* body-centered cubic Ra: r2SCAN+SOC theoretical electronic band gap 0.00 eV
* B2PSb (No. 156): DFT-HSE06 theoretical electronic band gap 0.98 eV
* α-PbF2, (010) face, 3.9 Å thick film: RPBE theoretical electronic band gap 4.56 eV [lab value: bulk PbF2 (Fm-3m): band gap = 5.84 eV (298 K, reflectance)]
* Ti2VMoN2 (Imm2), (100) surface, 4.0 Å film: DFT-PBEsol theoretical electronic band gap 0.00 eV
* CV2 (No. 60): DFT-PBEsol theoretical electronic band gap 0.00 eV [lab value: VC0.5 (alloy, orthorhombic, Pbcn): band gap = 0 eV (a metal, no gap)]
* skippenite (Bi2Se2Te), sheet, N = 2 layers: HSE06@PBE theoretical electronic band gap 1.15 eV [lab value: bulk Bi2Se2Te (alloy, R-3m): band gap = 0.25 eV (ARPES at 10-80 K)]
* Lu2AlGaO6 (R3): PBE0 theoretical electronic band gap 6.53 eV
* ordered Cd0.5Zn0.5O (No. 65): BLYP+D3 theoretical electronic band gap 0.22 eV